Computed values

Hf2MoCo (P4/mmm)
functional: r2SCAN
calculated E$_{gap}$: 0.00 eV

Tl$_{2}$UGeSe$_{4}$ (P2/m)
functional: HSE06
calculated E$_{gap}$: 1.44 eV

VAsO2Cl (P21/m)
functional: HSE06
calculated E$_{gap}$: 3.78 eV

CaZnPBr (R-3m)
functional: r2SCAN+rVV10
calculated E$_{gap}$: 1.65 eV

Rb$_{2}$Tl$_{2}$SnBr$_{6}$ (C2/m)
functional: HSE06
calculated E$_{gap}$: 3.20 eV

SrHgSn (P6$_{3}$mc)
functional: HSE06
calculated E$_{gap}$: 0.00 eV

ZrTe$_{5}$ (Cm)
functional: HSE06
calculated E$_{gap}$: 0.59 eV
expt.: ZrTe5 (phase not stated): band gap 0.01 eV (single crystal, 3e+16 carriers per cm³, low-carrier sample A, magneto-optical transmission)

KCuMn2Br8 (P-3)
functional: r2SCAN+U+rVV10
calculated E$_{gap}$: 0.00 eV

Ti$_{3}$Al (Pmmn)
functional: r2SCAN
calculated E$_{gap}$: 0.00 eV
expt.: Ti3Al (P63/mmc): band gap 0 eV (metallic, no gap)

Y$_{3}$PdO$_{6}$ (R$\bar{3}$)
functional: HSE06
calculated E$_{gap}$: 2.45 eV

Ta$_{2}$InB (P6$_{3}$/mmc)
functional: r2SCAN
calculated E$_{gap}$: 0.00 eV

Tl$_{3}$MnCl$_{6}$ (P$\bar{1}$)
functional: HSE06
calculated E$_{gap}$: 0.90 eV

Na$_{2}$VO$_{2}$(PO$_{4}$) (P2$_{1}$/c)
functional: HSE06
calculated E$_{gap}$: 5.04 eV

Tb$_{2}$CBrCl (P3m1)
functional: HSE06
remark: 4f levels left out
calculated E$_{gap}$: 1.45 eV

Ni$_{2}$Rh (Immm)
functional: r2SCAN
calculated E$_{gap}$: 0.00 eV

ZrHTeBr (R3m)
functional: HSE06
calculated E$_{gap}$: 2.01 eV

Ba$_{2}$ZnTeS$_{5}$ (Cmc2$_{1}$)
functional: HSE06
calculated E$_{gap}$: 1.12 eV

Rb(NH$_{3}$)$_{2}$I (C2/c)
functional: HSE06
calculated E$_{gap}$: 4.77 eV

MnNb$_{3}$(PO$_{4}$)$_{6}$ (P1)
functional: HSE06
calculated E$_{gap}$: 2.99 eV

HfGeMoO$_{6}$ (P4$_{2}$nm)
functional: HSE06
calculated E$_{gap}$: 1.80 eV

K2VCl4F2 (C2/m)
functional: HSE06
calculated E$_{gap}$: 3.06 eV

Ba$_{2}$Pd$_{4}$Si$_{3}$ (Cmce)
functional: HSE06
calculated E$_{gap}$: 0.00 eV

CsPuIrO6 (C2/m)
functional: HSE06
calculated E$_{gap}$: 0.00 eV

K2NiTiSe4 (C2/c)
functional: r2SCAN+rVV10
calculated E$_{gap}$: 0.87 eV

ZrIrSb (F$\bar{4}$3m)
functional: r2SCAN
calculated E$_{gap}$: 1.67 eV
expt.: optical gap 1.9 eV (diffuse reflectance)

SrMgPtGe$_{2}$ (I$\bar{4}$m2)
functional: r2SCAN
calculated E$_{gap}$: 0.00 eV

Cs3RbZn2Ge2 (Pm)
functional: r2SCAN
calculated E$_{gap}$: 0.65 eV

CuPSe$_{3}$ (P4$_{2}$/mnm)
functional: HSE06
calculated E$_{gap}$: 1.46 eV

MgFeRh$_{14}$ (P4/mmm)
functional: r2SCAN
calculated E$_{gap}$: 0.00 eV

Li$_{2}$CaLuF$_{8}$ (I$\bar{4}$)
functional: HSE06
calculated E$_{gap}$: 0.00 eV

Na$_{2}$AgPaBr$_{8}$ (P2/m)
functional: HSE06
calculated E$_{gap}$: 2.02 eV

Ag$_{8}$MnSe$_{6}$ (Pmn2$_{1}$)
functional: HSE06
calculated E$_{gap}$: 0.00 eV